Calculated properties

Zn<sub>2</sub>P<sub>2</sub>Se<sub>6</sub> in C2/m was studied in r2SCAN+rVV10, where its volume equals 23.0 Å³/atom.

In2Al2Sb2O7 in P-3m1 was studied in HSE06, where its volume equals 18.4 Å³/atom.

SrGa<sub>2</sub>Ge<sub>2</sub> in P-3m1 was studied in r2SCAN, where its volume equals 23.2 Å³/atom.

Within HSE06, Na<sub>2</sub>Ti<sub>6</sub>O<sub>13</sub> in C2/m is found to have a volume of 12.1 Å³/atom. As measured, it has a volume of 12.20 Å³/atom (diffraction).